DFT results

Compound  Space group  Functional  V/N [Å³ per atom]  lab value
orthorhombic ScCoH₃  Cmcm, orthorhombic  DFT-PBEsol  7.5  -
Sr3V2O8  R-3m  DFT-PBEsol  13.8  volume = 14.10 Å³/atom (diffraction)